Compound	Symmetry	System	observed	Method	Ionization potential (IP) [eV]
Bi2Te3	R-3m	sheet, 3 layers	Bi2Te3 (R-3m): ionisation energy = 5.3 eV (photoemission threshold)	r2SCAN+D4	5.01
MgZnTe2	R3m	(11-20) surface, 8.8 Å film	-	HSE06@PBE	6.00
Hg5Se2Te3	C2	(100) surface, 20.5 Å film	-	PBE	5.34
AsIn	-	(110) film, ~11 Å thick, outermost As replaced by Sb	-	LDA	4.67
BaZnAsF	P4/nmm	(100) surface, 4.2 Å film	-	PBE+D3(BJ)	3.93
chalcopyrite As<sub>2</sub>GeMg	-	(110) surface plane, 8.4 Å thin film	-	HSE06	5.62
α-GeSe	Pnma	sheet, 4 layers	GeSe (orthorhombic (GeS-type, Pnma)): ionisation energy = 5.47 eV (photoemission)	LDA	4.75
ordered Mg<sub>0.5</sub>Zn<sub>0.5</sub>O	R-3m	(10-10) surface plane, 5.3 Å thin film	-	PBE+D3(BJ)	4.81